DFT results

Formula, Space group, Case, Functional, Result, lab value
GaAlN2, P3m1, -0.75% biaxial strain in the (0001) plane, DFT (PBE), a-axis lattice constant 3.149 Å; c-axis lattice parameter 5.165 Å; mass density 4.669 g/cm³; average nearest-neighbor distance ⟨dNN⟩ 1.917 Å; smallest first-neighbour distance of aluminum 1.907 Å; longest Al–X distance (X = first-shell neighbor) 1.911 Å, -
CdAl2, P-3m1, -, DFT (PBEsol), a-axis lattice constant 2.915 Å; c-axis lattice parameter 7.387 Å; mass density 5.082 g/cm³; average nearest-neighbor distance ⟨dNN⟩ 2.865 Å, -
HgZnS2, No. 186, -, DFT (r2SCAN), a-axis lattice constant 3.973 Å; c-axis lattice parameter 13.22 Å; mass density 6.064 g/cm³; average nearest-neighbor distance ⟨dNN⟩ 2.387 Å; smallest first-neighbour distance of mercury 2.523 Å; longest Hg–X distance (X = first-shell neighbor) 2.536 Å, -
Li2W2O7, No. 2, "(001) biaxial strain, ε = +2%", DFT (r2SCAN), a-axis lattice constant 5.175 Å; lattice parameter b 7.184 Å; c-axis lattice parameter 8.208 Å; mass density 5.895 g/cm³; average nearest-neighbor distance ⟨dNN⟩ 1.839 Å; smallest first-neighbour distance of oxygen 1.744 Å, "Li2W2O7 (P-1): a = 5.056, b = 7.05, c = 8.29 Å (single crystal, single-crystal X-ray diffraction, on the paper's own axes)"
B27 TiSi, -, "(001) biaxial strain, ε = +2.25%", DFT (r2SCAN), a-axis lattice constant 6.656 Å; lattice parameter b 3.716 Å; c-axis lattice parameter 4.936 Å; mass density 4.132 g/cm³; average nearest-neighbor distance ⟨dNN⟩ 2.491 Å; smallest first-neighbour distance of silicon 2.419 Å, "TiSi (Pnma): a = 6.55, b = 3.64, c = 4.99 Å (published cell of synthetic TiSi, on the paper's own axes); unstrained TiSi (FeB type, Pnma): density 4.34 g/cm³"
TaNb2C3, No. 71, -, DFT (PBE), a-axis lattice constant 3.170 Å; lattice parameter b 4.475 Å; c-axis lattice parameter 9.516 Å; mass density 9.907 g/cm³; average nearest-neighbor distance ⟨dNN⟩ 2.233 Å; smallest first-neighbour distance of tantalum 2.228 Å, -
hexagonal LaCl3, -, -, DFT (r2SCAN), a-axis lattice constant 7.534 Å; c-axis lattice parameter 4.374 Å; mass density 3.788 g/cm³; average nearest-neighbor distance ⟨dNN⟩ 2.954 Å, "a = 7.483, c = 4.364 Å (hexagonal), density 3.86 g/cm³ (single crystal)"
Pr2NiGa12, P4/nbm, -, DFT (PBE), a-axis lattice constant 6.113 Å; c-axis lattice parameter 15.45 Å, -
MgAg6Cl8, No. 225, -, DFT (PBEsol), a-axis lattice constant 10.85 Å; mass density 4.969 g/cm³; average nearest-neighbor distance ⟨dNN⟩ 2.622 Å, -
Cu2NiSe3, No. 187, -, DFT (PBE), a-axis lattice constant 3.994 Å; c-axis lattice parameter 17.36 Å; mass density 5.854 g/cm³; average nearest-neighbor distance ⟨dNN⟩ 2.368 Å; smallest first-neighbour distance of selenium 2.306 Å; longest Se–X distance (X = first-shell neighbor) 2.492 Å, -
Fe2Pt2Ni3, I4/mmm, -, DFT (PBE), a-axis lattice constant 2.668 Å; c-axis lattice parameter 25.04 Å; mass density 12.63 g/cm³; average nearest-neighbor distance ⟨dNN⟩ 2.562 Å, -
NiAs-type NiS, -, "(0001) biaxial strain, ε = +1.2%", DFT (PBEsol), a-axis lattice constant 3.446 Å; c-axis lattice parameter 5.020 Å; mass density 5.836 g/cm³; average nearest-neighbor distance ⟨dNN⟩ 2.353 Å; smallest first-neighbour distance of nickel 2.353 Å; longest Ni–X distance (X = first-shell neighbor) 2.510 Å, "unstrained NiS (NiAs type, P63/mmc): density 5.5 g/cm³; unstrained NiS (hexagonal, P63/mmc): a = 9.616 Å"
olivine CoPO4, -, -, PBE+U, a-axis lattice constant 9.669 Å; lattice parameter b 5.953 Å; c-axis lattice parameter 4.863 Å, -
B2 MnAu, Pm-3m, +3% biaxial strain in the (111) plane, DFT (PBE), a-axis lattice constant 3.254 Å; mass density 12.16 g/cm³; average nearest-neighbor distance ⟨dNN⟩ 2.734 Å; smallest first-neighbour distance of manganese 2.734 Å; longest Mn–X distance (X = first-shell neighbor) 2.845 Å; perpendicular strain ε⊥ along the (111) normal -1.493 %, "unstrained MnAu (β, CsCl type, Pm-3m): a = 3.255 Å"
rhombohedral WS2, -, "(0001) biaxial strain, ε = -2.25%", PBE+D3(BJ), a-axis lattice constant 3.086 Å; c-axis lattice parameter 18.31 Å; mass density 8.178 g/cm³; average nearest-neighbor distance ⟨dNN⟩ 2.394 Å; smallest first-neighbour distance of tungsten 2.394 Å; longest W–X distance (X = first-shell neighbor) 2.394 Å, "unstrained WS2 (3R, R3m): a = 3.162, c = 18.5 Å, density 7.73 g/cm³"
BN, No. 187, "(0001) biaxial strain, ε = +0.8%", rev-vdW-DF2, a-axis lattice constant 2.531 Å; c-axis lattice parameter 6.480 Å; mass density 2.293 g/cm³; average nearest-neighbor distance ⟨dNN⟩ 1.461 Å; smallest first-neighbour distance of nitrogen 1.461 Å; longest N–X distance (X = first-shell neighbor) 1.461 Å, "unstrained BN (phase not stated): density 2.27 g/cm³ (theoretical density); unstrained BN (α-BN, graphite type, P-6m2): a = 2.504, c = 6.674 Å"
MgZnO2, No. 166, -, DFT (PBEsol), a-axis lattice constant 3.002 Å; c-axis lattice parameter 29.35 Å; mass density 5.292 g/cm³; average nearest-neighbor distance ⟨dNN⟩ 2.113 Å; smallest first-neighbour distance of zinc 2.132 Å; longest Zn–X distance (X = first-shell neighbor) 2.140 Å, -
Mg2GeSiN4, No. 7, uniaxially strained by +2.4% along [100], DFT (PBEsol), a-axis lattice constant 5.208 Å; lattice parameter b 5.373 Å; c-axis lattice parameter 8.313 Å; mass density 3.753 g/cm³; average nearest-neighbor distance ⟨dNN⟩ 1.851 Å; smallest first-neighbour distance of nitrogen 1.751 Å, -
Mn2Cu9Bi3, No. 38, -, DFT (PBE), a-axis lattice constant 4.237 Å; lattice parameter b 19.37 Å; c-axis lattice parameter 5.616 Å, -
Ti2NbTaSi4, No. 47, -, DFT (PBE), a-axis lattice constant 3.577 Å; lattice parameter b 4.551 Å; c-axis lattice parameter 7.538 Å; mass density 6.522 g/cm³; average nearest-neighbor distance ⟨dNN⟩ 2.581 Å; smallest first-neighbour distance of silicon 2.562 Å, -
CdO, -, atomically thin sheet, DFT (PBE), a-axis lattice constant 4.479 Å; average nearest-neighbor distance ⟨dNN⟩ 2.243 Å; separation of the outermost nuclei along the surface normal 0.231 Å; smallest first-neighbour distance of cadmium 2.243 Å; longest Cd–X distance (X = first-shell neighbor) 2.243 Å, -
Al4Te2SeS, No. 156, "(0001) biaxial strain, ε = -0.8%", PBE+D3(BJ), a-axis lattice constant 3.829 Å; c-axis lattice parameter 16.55 Å; mass density 3.747 g/cm³; average nearest-neighbor distance ⟨dNN⟩ 2.510 Å; smallest first-neighbour distance of selenium 2.481 Å; longest Se–X distance (X = first-shell neighbor) 2.481 Å, -
rock-salt InTe, -, under an applied pressure of 1 GPa, DFT (PBE), a-axis lattice constant 6.226 Å; mass density 6.672 g/cm³; average nearest-neighbor distance ⟨dNN⟩ 3.113 Å, "InTe (I4/mcm) at ambient pressure: density 6.29 g/cm³ (298 K); InTe (NaCl type, Fm-3m): a = 6.154 Å (metastable, retained from high pressure, X-ray powder diffraction)"
InGaAl2N4, No. 111, uniaxially strained by -0.8% along [001], DFT (PBEsol), a-axis lattice constant 4.575 Å; c-axis lattice parameter 4.510 Å; mass density 5.181 g/cm³; average nearest-neighbor distance ⟨dNN⟩ 1.943 Å; smallest first-neighbour distance of aluminum 1.911 Å; longest Al–X distance (X = first-shell neighbor) 1.911 Å, -
V4Co2O9F3, No. 5, -, PBE+U, a-axis lattice constant 8.747 Å; lattice parameter b 6.980 Å; c-axis lattice parameter 6.941 Å; cell angle beta (conventional cell) 109.9 degrees, -
SiH, No. 164, "(0001) biaxial strain, ε = -1%", r²SCAN+D3(BJ), a-axis lattice constant 3.822 Å; mass density 1.531 g/cm³; average nearest-neighbor distance ⟨dNN⟩ 1.487 Å; smallest first-neighbour distance of hydrogen 1.487 Å; longest H–X distance (X = first-shell neighbor) 1.487 Å; perpendicular strain ε⊥ along the (0001) normal 0.929 %, "unstrained SiH (P-3m1): a = 3.83, c = 5.4 Å (diffraction)"
CsK2CrO3, Cmcm, -, PBE+U, a-axis lattice constant 11.77 Å; lattice parameter b 7.100 Å; c-axis lattice parameter 6.873 Å, -
TiSe2, -, atomically thin sheet, DFT (PBE), a-axis lattice constant 3.537 Å; average nearest-neighbor distance ⟨dNN⟩ 2.565 Å; separation of the outermost nuclei along the surface normal 3.104 Å; smallest first-neighbour distance of titanium 2.565 Å; longest Ti–X distance (X = first-shell neighbor) 2.565 Å, -
Sn3Ge3N8, No. 6, -, DFT (PBE), a-axis lattice constant 8.493 Å; lattice parameter b 3.285 Å; c-axis lattice parameter 8.539 Å; mass density 5.477 g/cm³; average nearest-neighbor distance ⟨dNN⟩ 1.914 Å; cell angle beta (conventional cell) 119.2 degrees, -
BaLaMn2O6, P4/mmm, spins ferromagnetic, DFT (PBE), a-axis lattice constant 3.942 Å; c-axis lattice parameter 7.868 Å; mass density 6.548 g/cm³; average nearest-neighbor distance ⟨dNN⟩ 2.120 Å, -
Zr2TiMoN4, No. 119, "(001) biaxial strain, ε = -2%", DFT (r2SCAN), a-axis lattice constant 4.372 Å; c-axis lattice parameter 8.895 Å; mass density 7.469 g/cm³; average nearest-neighbor distance ⟨dNN⟩ 2.172 Å; smallest first-neighbour distance of molybdenum 2.187 Å; longest Mo–X distance (X = first-shell neighbor) 2.235 Å, -
Sc2InN3, C2/m, -, DFT (PBE), a-axis lattice constant 16.79 Å; lattice parameter b 3.245 Å; c-axis lattice parameter 5.621 Å; mass density 5.666 g/cm³; average nearest-neighbor distance ⟨dNN⟩ 2.257 Å; cell angle beta (conventional cell) 109.1 degrees, -